crystal  symmetry  case  theory  remark  result  experiment
Ba-Ni-Cu compound Ba2NiCu  R3m  -  DFT (LDA)  -  density of states within about 0.2 eV of the Fermi energy 1.011 states/eV per atom; ⟨v_F⟩ 2.682 10⁵ m/s  -
corundum-type V2O3  R-3c  +2.4% uniaxial strain along [0001], other dimensions held  DFT (PBEsol)  -  density of states within about 0.2 eV of the Fermi energy 0.304 states/eV per atom; highest spin magnetic moment among all atomic sites 0.886 μB  unstrained V2O3 (R-3c): ordered moment 1.2 μB (for V)
Y-Ir-Al compound YIr2Al3  P6/mmm  -  hybrid DFT (HSE06)  -  density of states within about 0.2 eV of the Fermi energy 0.440 states/eV per atom  -
TiPS  Immm  -  HISS+SOC  -  density of states within about 0.2 eV of the Fermi energy 0.113 states/eV per atom  -
CuGeAsSe  R3m  -  TM  -  density of states within about 0.2 eV of the Fermi energy 0.148 states/eV per atom  -
Hf-Cu-Pd compound Hf2CuPd  Fm-3m  -  vdW-DF-cx  -  density of states within about 0.2 eV of the Fermi energy 0.995 states/eV per atom; ⟨v_F⟩ 3.808 10⁵ m/s  -
GaMo2C MAX phase  P63/mmc  +2% [1-100] uniaxial strain  hybrid DFT (HSE06)  -  density of states within about 0.2 eV of the Fermi energy 0.445 states/eV per atom; elastic strain energy 3.221 meV per atom; σ (uniaxial, tension positive) 3.944 GPa  -
CaPtN  P42/mmc  +4.5% biaxial strain in the (110) plane, other dimensions held  DFT (PBEsol)  -  density of states within about 0.2 eV of the Fermi energy 0.317 states/eV per atom; elastic strain energy 44.32 meV per atom; avg. in-plane stress (+ = tension) 8.646 GPa  -
Zr-Ag-Ga compound ZrAgGa2  P4/mmm  -1.5% isotropic strain within the (001) plane  DFT (r2SCAN)  -  density of states within about 0.2 eV of the Fermi energy 0.330 states/eV per atom; ⟨v_F⟩ 6.743 10⁵ m/s; elastic strain energy 5.136 meV per atom; avg. in-plane stress (+ = tension) -3.025 GPa  -
famatinite Cu3SbS4  I-42m  -  mBEEF  -  density of states within about 0.2 eV of the Fermi energy 0.157 states/eV per atom  -
Fe3Ge  Fm-3m  +1.2% uniaxial strain along [111]  BEEF-vdW  -  density of states within about 0.2 eV of the Fermi energy 0.860 states/eV per atom; ⟨v_F⟩ 3.236 10⁵ m/s; near-E_F spin polarization -28.05 %; highest spin magnetic moment among all atomic sites 2.534 μB; elastic strain energy 1.480 meV per atom; σ (uniaxial, tension positive) 3.357 GPa  unstrained Fe3Ge (Pm-3m): ordered moment 2.2 μB (for Fe, by magnetisation measurements)
Sr-Zn-In compound Sr2ZnIn3  Cm  keeping the Sr2MgIn3 lattice  OFR2  -  density of states within about 0.2 eV of the Fermi energy 0.376 states/eV per atom  -
dihafnium nitride  I41/amd  keeping the Ti2N lattice  WC  -  density of states within about 0.2 eV of the Fermi energy 0.387 states/eV per atom  -
Nb4Cu  Fmmm  on the lattice of Nb4Au  DFT (LDA)  -  density of states within about 0.2 eV of the Fermi energy 0.986 states/eV per atom  -
Nb2VCN2  I4/mmm  keeping the TiNb2CN2 lattice  r²SCAN-L  -  density of states within about 0.2 eV of the Fermi energy 0.555 states/eV per atom  -
Sr3CaMg2  P4/mmm  -  SCAN  -  density of states within about 0.2 eV of the Fermi energy 0.950 states/eV per atom  -
Pt-Pd-Al compound PtPdAl2  Fm-3m  -  MS2  -  density of states within about 0.2 eV of the Fermi energy 0.320 states/eV per atom; ⟨v_F⟩ 10.02 10⁵ m/s  -
Mo2TiCN2  Cm  -  DFT (r2SCAN)  -  density of states within about 0.2 eV of the Fermi energy 0.159 states/eV per atom  -
C2GeSi2  R-3m  -  optB86b-vdW  -  density of states within about 0.2 eV of the Fermi energy 0.193 states/eV per atom  -
molybdenum  R-3m  -  DFT (PBEsol)  -  density of states within about 0.2 eV of the Fermi energy 1.278 states/eV per atom; ⟨v_F⟩ 4.277 10⁵ m/s; orientationally averaged unscreened plasma frequency 7.202 eV; unscreened plasma energy in the basal plane 7.615 eV; free-carrier plasma energy in the c direction 6.294 eV; ρ × λ (directional average) 5.062 10⁻¹⁶ Ω m²  Mo (Im-3m): plasma energy 5.78 eV (from infrared Drude fit, optical), plasma energy 7.5 eV, product of resistivity and mean free path 6.2 10⁻¹⁶ Ω m² (film, 295 K, by Fuchs' model, Fuchs-Sondheimer fit of resistivity against thickness)
Hf2ZrVN4 (hafnium zirconium vanadium nitride)  Pmmm  -  PBEsol+SOC  -  density of states within about 0.2 eV of the Fermi energy 0.449 states/eV per atom; highest spin magnetic moment among all atomic sites 1.299 μB; maximum absolute local orbital moment 0.019 μB  -
Rh2Ni2AsP  P4mm  -  hybrid DFT (HSE06)  -  density of states within about 0.2 eV of the Fermi energy 0.099 states/eV per atom  -
Nb2VRh  P4/mmm  -  hybrid DFT (HSE06)  -  density of states within about 0.2 eV of the Fermi energy 0.618 states/eV per atom; ⟨v_F⟩ 3.697 10⁵ m/s  -
Pt-Pd compound PtPd2  Cmcm  -4.5% [001] uniaxial strain  DFT (PBEsol)  -  density of states within about 0.2 eV of the Fermi energy 1.810 states/eV per atom; elastic strain energy 8.398 meV per atom; σ (uniaxial, tension positive) -3.666 GPa  -
NiIr3  Pm-3m  -  DFT (LDA)  doubtful  density of states within about 0.2 eV of the Fermi energy 1.626 states/eV per atom  -
Sr-La-Ir compound SrLaIr  P3m1  -  LDA+SOC  -  density of states within about 0.2 eV of the Fermi energy 0.509 states/eV per atom  -
Fe-Ga-Al compound Fe3GaAl2  P4/mmm  -3.6% isotropic strain within the (001) plane  v2-sregTM  -  density of states within about 0.2 eV of the Fermi energy 0.904 states/eV per atom; near-E_F spin polarization -73.83 %; highest spin magnetic moment among all atomic sites 0.837 μB  -
Ca-Cd-Zn compound CaCd3Zn  I4mm  -  DFT (r2SCAN)  -  density of states within about 0.2 eV of the Fermi energy 0.456 states/eV per atom; orientationally averaged unscreened plasma frequency 6.993 eV; unscreened plasma energy in the basal plane 6.955 eV; ρ × λ (directional average) 10.06 10⁻¹⁶ Ω m²; ρλ perpendicular to the c-axis 9.980 10⁻¹⁶ Ω m²; ρ_0 × λ (∥ c) 10.22 10⁻¹⁶ Ω m²  -
ScPt2Zn3  P6/mmm  -0.5% biaxial strain in the (0001) plane  HISS  -  density of states within about 0.2 eV of the Fermi energy 0.476 states/eV per atom; elastic strain energy 0.601 meV per atom; avg. in-plane stress (+ = tension) -1.159 GPa  -
B2 rhodium aluminide  Pm-3m  +2% isotropic strain within the (111) plane  DFT (r2SCAN)  -  density of states within about 0.2 eV of the Fermi energy 0.282 states/eV per atom; ⟨v_F⟩ 5.583 10⁵ m/s; elastic strain energy 12.96 meV per atom; avg. in-plane stress (+ = tension) 7.684 GPa  -
Sc2Cu3Zn  P-3m1  on the lattice of Sc2Ir3Zn  DFT (r2SCAN)  -  density of states within about 0.2 eV of the Fermi energy 0.581 states/eV per atom; orientationally averaged unscreened plasma frequency 4.831 eV; unscreened plasma energy in the basal plane 4.573 eV; free-carrier plasma energy in the c direction 5.309 eV; ρ × λ (directional average) 10.12 10⁻¹⁶ Ω m²; ρλ perpendicular to the c-axis 10.76 10⁻¹⁶ Ω m²  -
TaZrSeTe3  P3m1  +1% isotropic strain within the (0001) plane  rev-vdW-DF2  -  density of states within about 0.2 eV of the Fermi energy 0.532 states/eV per atom; elastic strain energy 1.790 meV per atom; avg. in-plane stress (+ = tension) 1.010 GPa  -